Within DFT-r2SCAN, a (211)-oriented Bi₄La₃Li₃ surface (space group I4̄3d, No. 220) (remark: may be polar) is found to have a surface energy σ of 0.6 J/m².

RuSiSe (space group P2₁/c, No. 14) was studied in DFT-r2SCAN, where its atomic volume equals 16 A^3/atom.

Within Meep, on r2SCAN with the gap of HSE06, Ti₂GeO₆ (space group P4₂/mnm, No. 136) is found to have an efficiency of one zone of a flat lens at a wavelength of 532 nm of 51 %.

Ta₃FeBi₂O₁₂ (space group Pc, No. 7) was studied in r2SCAN+U, where its theoretical density equals 8.79 g/cm^3 and its signed distance to the hull of all other phases (positive above) equals 20 meV per atom.

Cu₅Si (space group P6̄2m, No. 189) was studied in DFT-r2SCAN, where its theoretical density equals 8.31 g/cm^3, its signed distance to the hull of all other phases (positive above) equals 15 meV per atom, its atomization energy per atom equals 4.08 eV per atom and its D(EF) equals 0.31 per eV per atom. When Cu5Si (cubic, P4332) is measured, the density is 7.9 g/cm³.

brannerite-type V₂MnO₆ (space group C2/m, No. 12) was studied in PBEsol+U, where its high-frequency dielectric constant ε∞ equals 6.54, its lowest zone-centre optical mode frequency equals 126 cm⁻¹, its highest optical phonon frequency for q → 0 including the nonanalytic term equals 922 cm⁻¹, its lowest IR-active phonon frequency equals 126 cm⁻¹ and its birefringence Δn at zero frequency equals 2.00.

orthorhombic perovskite NbKO₃ was studied in DFT-r2SCAN, where its net spin moment equals 0.0 μ_B/atom.

Within DFT-r2SCAN, MoVO₅ (space group P4/n, No. 85) is found to have a ΔEf of -2.3 eV per atom.

Within DFT-r2SCAN, Ag₂SiO₃ (space group P2₁2₁2₁, No. 19) is found to have a calculated band gap of 1.0 eV.

Within DFT-r2SCAN, wurtzite GaN (space group P6₃mc, No. 186) is found to have a theoretical density of 6.11 g/cm^3, a signed distance to the hull of all other phases (positive above) of -646 meV per atom and an atomization energy per atom of 4.47 eV per atom. Measurements on it find a density of 6.15 g/cm³ (298 K) and a cohesive energy of 203 kcal/mol, or 4.4 eV per atom (wurtzite).

Within r2SCANh, Ba3Ti3O6(BO3)2 (space group P31m) is found to have a calculated direct gap Eg^dir of 4.32 eV, a calculated E_gap with SO coupling of 3.93 eV, a theoretical density of 4.99 g/cm^3 and a signed distance to the hull of all other phases (positive above) of 11 meV per atom.

Sn₂BaTe₂Se (space group I4/mmm, No. 139) was studied in r2SCAN+rVV10, where its atomic volume equals 34 A^3/atom.

V₃CuO₈ (space group P1̄, No. 2) was studied in DFT-r2SCAN, where its theoretical density equals 3.79 g/cm^3, its signed distance to the hull of all other phases (positive above) equals 27 meV per atom and its atomization energy per atom equals 5.61 eV per atom.

Within DFT-HSE06, Sn₄Sr₁₂OS₁₅ (space group I4̄3m, No. 217) is found to have a calculated band gap of 1.5 eV.

Within DFT-r2SCAN, Cu4Ge3O8 (space group R-3m) (temperature: 600, doping: 21) is found to have an n-type power factor anisotropy at 600 K (best-axis peak over worst-axis value at the same doping) of 1.5, a Nv*K* at 600 K for a hole density of 10²¹ cm⁻³ of 2.1 and a p-type power factor anisotropy at 600 K (best-axis peak over worst-axis value at the same doping) of 1.7.

Zr₃ScCN₃ (space group Pm3̄m, No. 221) was studied in DFT-r2SCAN, where its B0 equals 245 GPa.

Within DFT-r2SCAN, Ni₅Sb₄Se (space group P6₃/mmc, No. 194) is found to have a shear modulus of elasticity of 31 GPa and an elastic modulus of 87 GPa.

Mo₂TiC₂ (space group P3̄m1, No. 164) was studied in DFT-r2SCAN, where its theoretical density equals 7.67 g/cm^3, its signed distance to the hull of all other phases (positive above) equals -10 meV per atom, its atomization energy per atom equals 6.75 eV per atom and its D(EF) equals 0.36 per eV per atom.

La₅Ge₃N (space group P4/ncc, No. 130) was studied in DFT-PBEsol, where its shear modulus of elasticity equals 29 GPa and its elastic modulus equals 73 GPa.

Os₂RuRe (space group P6̄m2, No. 187) was studied in DFT-r2SCAN, where its theoretical density equals 19.68 g/cm^3, its signed distance to the hull of all other phases (positive above) equals 45 meV per atom and its D(EF) equals 0.67 per eV per atom.

PbSe (space group I4₁/amd, No. 141) was studied in r2SCAN+rVV10, where its atomic volume equals 29 A^3/atom. Measurements on PbSe (Fm-3m) find a volume of 28.71 Å³/atom (diffraction).

Within MPB, on r2SCAN with the gap of HSE06, Be₂MgN₂ (space group P3̄m1, No. 164) is found to have a shortest wavelength with anomalous dispersion in a waveguide of 504 nm.

NaFeSe₂O₆ (space group P3̄m1, No. 164) was studied in DFT-r2SCAN, where its net spin moment equals 0.0 μ_B/atom.

Ni₂Tl₂O₇ (space group Fd3̄m, No. 227) (temperature: 300) was studied in DFT-PBEsol, where its κL along the c axis at 300 K from the phonon BTE with PBEsol equals 5.48 W/mK.

SiOF₆ (space group Cm, No. 8) was studied in the Bethe-Salpeter equation for an X-ray absorption spectrum (on r2SCAN's bands), where its BSE absorption cross-section at the first O K-edge peak equals 10.13 Mb.

Within DFT-r2SCAN, Pt₂ScLuSb₂ (space group P4̄m2, No. 115) is found to have a net spin moment of 0.0 μ_B/atom.

HfPbS₃ (space group Cmcm, No. 63) was studied in r2SCAN+rVV10, where its net spin moment equals 0.0 μ_B/atom.

a (332)-oriented Y₄Si₃ surface (space group I4̄3d, No. 220) was studied in DFT-r2SCAN, where its surface energy σ equals 1.4 J/m².

RhTc₈Ge (space group Amm2, No. 38) was studied in DFT-r2SCAN, where its ω_log (r2SCAN) equals 19.4 meV, its clean-limit London penetration depth equals 83 nm, its coherence length ξ of the defect-free superconductor calculated with the r2SCAN functional equals 33 nm, its relative spread of the superconducting gap Δk across the Fermi surface in r2SCAN equals 29 % and its electron–phonon coupling constant times mean square phonon energy in r2SCAN equals 326 meV².

Within r2SCAN with the coupling to phonons, Mo₂Ca₂C₃ (space group C2/m, No. 12) (spin-orbit: if heavy) is found to have an electronic heat capacity coefficient calculated with r2SCAN, after any correction for spin-orbit interaction of 10.11 mJ/(mol K²).

Au3AsS3 (space group P-3m1) was studied in r2SCAN+rVV10, where its theoretical density equals 6.72 g/cm^3, its signed distance to the hull of all other phases (positive above) equals 46 meV per atom and its atomization energy per atom equals 3.45 eV per atom.

Within DFT-HSE06, B₂OS₂ (space group R3m, No. 160) is found to have a calculated direct gap Eg^dir of 5.30 eV.